Simulation summary

r2SCAN predicts that the CoAgAl4(11-20) surface in R-3m (6.2 Å film) has a N(E) within ~0.2 eV of EF of 0.563 states/eV per atom.
MACE-MPA-0 (machine-learned potential) gives CsAg3Cl4 in Pm-3m an E_form of -0.71 eV/atom.
LDA gives RhAl3 in P4/mmm a N(E) within ~0.2 eV of EF of 0.398 states/eV per atom and an average Fermi velocity of 7.205 10⁵ m/s.
LDA gives a free-standing 2D crystal of Bi2Sb4Te9 in Cm (2 layers) an electron affinity χ of 4.46 eV.
r2SCAN gives F substituting for O (next to 4 Zn) in CdZnO2 in P3m1 (1 in 16) a substitution energy of -0.86 eV.
PET-MAD-S 1.6+D3(BJ) (machine-learned potential) gives Sc2CSe in P3m1 a V/N of 21.0 Å^3/atom.
MACE-MPA-0 (machine-learned potential) gives beryllium aluminate (BeAl2O4) in P21/m a Debye temperature derived from elastic moduli of 740.9 K. In experiments on BeAl2O4 (olivine, Pnma), the Debye temperature is 1072.1 K (298 K, from elastic constants, ultrasonic pulse).
PBEsol predicts that Cu2InAlO4 in P-3m1 has a CBM effective mass of 0.52 m0.
PBEsol predicts that a neutral Ga vacancy (site 6 of 6) in a sheet of Ga3Te2Se (36-atom cell) (remark: doubtful) has an electron affinity χ of 5.08 eV.
PET-OMat-S (machine-learned potential) gives Ti4Co3IrSb4 in P-43m a GH of 69.83 GPa, a Hill-averaged Young's modulus of 178.3 GPa, a maximum zone-centre vibrational frequency of the computational cell of 298.1 cm^-1, a ΔH_mix relative to TiCoSb (F-43m) and TiIrSb (F-43m) of 12.77 meV per atom, a polycrystalline Poisson's ratio ν (Hill average) of 0.277 and a polycrystalline P-wave velocity of 5.263 km/s.
PBE gives Hf2GeSi3N8 in Pm (remark: doubtful) a reciprocal of the direction-averaged inverse hole effective mass of 1.594 m0.
PBEsol gives neutral V_Mn in barium manganite (BaMnO3) in P63mc (30-atom cell, from the pure elements) a defect formation energy of 4.99 eV.
LDA predicts that Bi_Ge (site 1 of 2) in Ge2Sn3 in C2/m (1 in 12) has a N(E) within ~0.4 eV of EF of 0.173 states/eV per atom.
PET-OMat-S (machine-learned potential) gives the Fe2NiO3(0 0 1) surface in I4/mmm (6.5 Å film) a specific surface energy of 0.58 J m⁻².
PBE gives F_O (site 2 of 6) in La3YO6 in P3m1 (5.56% F) an a-axis length of 3.881 angstrom, a mean distance between the dopant and its 4 nearest neighbours of 2.494 angstrom and a ΔV_atom/V_atom of 0.272 %.
PBEsol predicts that B2 NiMn has an E_form of 0.04 eV/atom.
r2SCAN gives neutral V_P in Al4As3P in P-43m (32-atom cell, from the pure elements) a defect formation energy of 5.02 eV.
r2SCAN+D3(BJ) gives Bi_W in WMoS3Se in P3m1 (1 in 4) a substitution energy of 6.00 eV.
PBE gives Zr_Sc in ScOs2 in P63/mmc (25% Zr) a N(E) within ~0.4 eV of EF of 0.939 states/eV per atom.
LDA predicts that Si_B in BAl3N4 in P-43m (1 in 4) has a calculated max. energy gap near EF of 3.195 eV and a calculated occupied-unoccupied gap of 0.000 eV.
PET-OMAD-S (machine-learned potential) predicts that the (110) surface of zinc-blende ZnS in F-43m (11.4 Å film) has a specific surface energy of 0.51 J m⁻².
SevenNet-0 (machine-learned potential) gives neutral V_N (site 3 of 4) in Zr2Nb3CN4 in Cm (30-atom cell, from the pure elements) a defect formation energy of 2.36 eV.
PBEsol predicts that InGa2Al2As5 in R3m (remark: doubtful: it includes the strain energy of another functional's geometry) has an E_form of -0.31 eV/atom.
r2SCAN+D3(BJ) gives tetragonal strontium carbide in I4/mmm a V/N of 18.8 Å^3/atom. Experiment gives it a volume of 19.09 Å³/atom (diffraction).
PBEsol gives the (11-20) surface of CoNiCu in P3m1 (6.2 Å film) a magnetic moment per atom of 0.83 μ_B/atom.
PBEsol predicts that the Ni3Sn2Bi2(1 1 0) surface in C2/m (7.7 Å film) has a N(E) within ~0.2 eV of EF of 0.494 states/eV per atom.
PBE predicts that the (001) surface of Ir2Al9 in P21/c (4.4 Å film) has a specific surface energy of 1.58 J m⁻².
PBEsol gives Cr2AgTe4 in I41/amd an a-axis length of 7.971 angstrom and a c lattice constant of 11.29 angstrom.
PET-MAD-S 1.6 (machine-learned potential) predicts that As_Si in silicon carbide (SiC) in R-3m (1 in 14) has a substitution energy of 1.33 eV.
PBE gives the (11-20) surface of IGZO (InGaZnO4) in R3m (5.0 Å film) a specific surface energy of 1.05 J m⁻².
r2SCAN predicts that Sb_Si (site 1 of 3) in TaSi3C2Ge2 in Cm (1 in 9) has a N(E) within ~0.4 eV of EF of 0.185 states/eV per atom.
PBE gives W9Ge6Si10Sb2 in Cm (middle pair) an a-axis length of 8.826 angstrom, a unit-cell parameter b of 9.952 angstrom, a c lattice constant of 9.968 angstrom and a minimum Sb–Sb separation of 3.296 angstrom.